{"formula": "CrAlGeSe5", "sg": "#2", "xc": "r²SCAN+rVV10", "remark": "the magnetic order is undecided", "max. atomic moment [μB]": 2.96, "magnetization [T]": 0.00, "ferromagnetic stabilization energy relative to the lowest competing magnetic order [meV per magnetic atom]": 0.0}
{"formula": "FeHfSi3", "sg": "#65", "xc": "DFT-r2SCAN", "max. atomic moment [μB]": 0.74, "magnetization [T]": 0.00, "magnitude of the spin polarization at the Fermi level [%]": 0.00, "ferromagnetic stabilization energy relative to the lowest competing magnetic order [meV per magnetic atom]": -27}
{"formula": "Ti3NbP5", "sg": "Pmmn", "xc": "r²SCAN+rVV10", "remark": "the magnetic order is undecided", "max. atomic moment [μB]": 0.41, "magnetization [T]": 0.10, "magnitude of the spin polarization at the Fermi level [%]": 20, "ferromagnetic stabilization energy relative to the lowest competing magnetic order [meV per magnetic atom]": 0.0}
{"formula": "Ti3SiO6", "sg": "P-1", "xc": "r²SCAN+U", "max. atomic moment [μB]": 0.99, "magnetization [T]": 0.00, "ferromagnetic stabilization energy relative to the lowest competing magnetic order [meV per magnetic atom]": -26}
{"formula": "MoCrO4", "sg": "#12", "xc": "r²SCAN+U", "max. atomic moment [μB]": 2.36, "magnetization [T]": 0.00, "ferromagnetic stabilization energy relative to the lowest competing magnetic order [meV per magnetic atom]": -26.3}
{"formula": "Fe2MgCaO5", "sg": "#63", "xc": "r²SCAN+U", "max. atomic moment [μB]": 3.89, "magnetization [T]": 0.00, "ferromagnetic stabilization energy relative to the lowest competing magnetic order [meV per magnetic atom]": -59}
{"formula": "TiVSiO5", "sg": "C2/c", "xc": "r²SCAN+U", "max. atomic moment [μB]": 2.04, "magnetization [T]": 0.00, "ferromagnetic stabilization energy relative to the lowest competing magnetic order [meV per magnetic atom]": -39}
{"formula": "cobalt dioxide", "sg": "#205", "xc": "r²SCAN+U", "remark": "the magnetic order is undecided", "max. atomic moment [μB]": 2.58, "magnetization [T]": 0.00}
{"formula": "Pd5NiB", "sg": "#8", "xc": "DFT-r2SCAN", "remark": "the magnetic order is undecided", "max. atomic moment [μB]": 0.82, "magnetization [T]": 0.00, "magnitude of the spin polarization at the Fermi level [%]": 0.00, "ferromagnetic stabilization energy relative to the lowest competing magnetic order [meV per magnetic atom]": -2}
{"formula": "samarium cuprate", "sg": "#64", "experiment": "Sm2CuO4 (I4/mmm): ordered moment = 0.37 μB (for Sm, roughly, by neutron diffraction)", "xc": "r²SCAN+U", "remark": "4f moments left out", "max. atomic moment [μB]": 0.57, "magnetization [T]": 0.00, "ferromagnetic stabilization energy relative to the lowest competing magnetic order [meV per magnetic atom]": -163.7}
{"formula": "Fe6Co7Ni10Si7O40", "sg": "#6", "xc": "DFT-r2SCAN", "remark": "the magnetic order is undecided", "max. atomic moment [μB]": 3.74, "magnetization [T]": 0.00, "magnitude of the spin polarization at the Fermi level [%]": 0.00, "ferromagnetic stabilization energy relative to the lowest competing magnetic order [meV per magnetic atom]": -109}
{"formula": "AgRuTaO5", "sg": "Pc", "xc": "DFT-r2SCAN", "max. atomic moment [μB]": 1.11, "magnetization [T]": 0.00}